According to MS-PBEl, WSe₂ (tungsten diselenide) (No. 187) (under an applied pressure of 0.5 GPa) has an average electron effective mass of 0.53 m_e.
According to DFT-LDA, BaIrPb (No. 129) (under an applied pressure of 8 GPa) has a density of states within about 0.2 eV of the Fermi energy of 0.680 states/eV per atom.
According to optB88-vdW, CsCl-type PdAl (under biaxial strain of +1.6% in the (001) plane, other dimensions fixed) has a calculated electronic band gap of 0.0 eV.
At the DFT (PBEsol) level, BaAu₂P₄ (No. 70) shows a mean atomic volume of 22 Å³/atom. Experimentally, BaAu2P4 (Fddd) has a volume of 22.54 Å³/atom (293 K, diffraction).
According to DFT (PBEsol), Mg2Y3Ga (P-3m1) has a mean atomic volume of 25 Å³/atom.
According to r2SCAN meta-GGA, TlAlF₆ (No. 148) has an E_f of -2.9 eV per atom.
According to PET-OMat-S (machine-learned potential), PdPt₃Si₄ (No. 9) has an E_f of -0.6 eV per atom.
According to r2SCAN meta-GGA, SnGe₃Si₁₀ (No. 160) (+1% biaxial strain parallel to (0001)) has a unit-cell parameter a of 3.966 Å, a unit-cell edge length c of 67.43 Å, a mass per unit volume of 3.349 g/cm^3, a mean distance to the closest neighbouring atom of 2.393 Å, a shortest Ge–neighbor distance in the first coordination shell of 2.382 Å and a d_max from Ge to its first coordination shell of 2.535 Å.
According to DFT (PBEsol), cubic perovskite rubidium cadmium chloride has an E_f of -1.5 eV per atom. Measurements on RbCdCl3 (Pnma) find a formation enthalpy of -856.3 kJ/mol, or -1.775 eV per atom (by solution calorimetry).
At the PET-OMat-S (machine-learned potential) level, Ru₈Ge (No. 139) shows a lowest ω_opt(Γ) (< 0 if imaginary) of 119.2 1/cm.
At the DFT (PBEsol) level, Sr₄PdAu₃ (No. 25) (+0.75% uniaxial strain parallel to [001]) (remark: doubtful) shows a density of states within about 0.2 eV of the Fermi energy of 0.479 states/eV per atom.
According to DFT (PBEsol), Ga2Al3BAs6 (Cm) (-1.2% biaxial strain in the (010) plane) has a calculated electronic band gap of 0.5 eV.
According to DFT (PBEsol), MnAu₂Ag₆ (No. 2) (+2% uniaxial strain parallel to [100]) has a mean atomic volume of 17 Å³/atom.
At the r2SCANh level, ScGa5B2N8 (P3m1) shows a calculated electronic band gap of 3.1 eV.
At the PET-MAD-S 1.6 (machine-learned potential) level, Nb₂W₂CN₂ (No. 5) (chemically ordered, Imm2) shows a mean atomic volume of 12 Å³/atom.
At the RPA@r2SCAN level, B₅N₄As (No. 44) shows an E_f of -0.6 eV per atom.
According to vdW-DF-C09, NiZrGeAs (P4/nmm) (at 8 GPa) has a calculated electronic band gap of 0.0 eV.
According to MACE-MPA-0 (machine-learned potential), Mg₂Zn₃S₂Te₃ (No. 160) has a mean atomic volume of 27 Å³/atom.
According to vdW-DF-cx, Au₅Cu₃ (No. 107) has a density of states within about 0.2 eV of the Fermi energy of 0.277 states/eV per atom.
At the HSE06 hybrid DFT level, NiTiO₃ (nickel titanate) (No. 155) (-3% biaxial strain parallel to (0001)) (remark: not the ground state) shows a magnetization M of 0.4 μB per atom. In experiments on unstrained NiTiO3 (R-3), the saturation moment per atom is 0.446 μB (in a saturating field, 1.5 K, pulsed-field magnetisation).
According to r2SCAN meta-GGA, Sr₃Pb₂O₇ (No. 63) has an E_f of -2.1 eV per atom.
At the HSE06 hybrid DFT level, Cu₂NiSnO₄ (No. 10) (↑↑↓↓) shows a largest atomic spin magnetic moment of 1.701 μB and an energy measured from the state obtained with initially parallel spins of -1.510 meV per Ni atom.
At the PBE0-1/3 level, SrMnIn3 (Pm-3m) shows a mean atomic volume of 29 Å³/atom.
According to DFT-LDA, W₅TiNi₂ (No. 115) (remark: doubtful: it includes the strain energy of another functional's geometry) has an E_f of 0.1 eV per atom.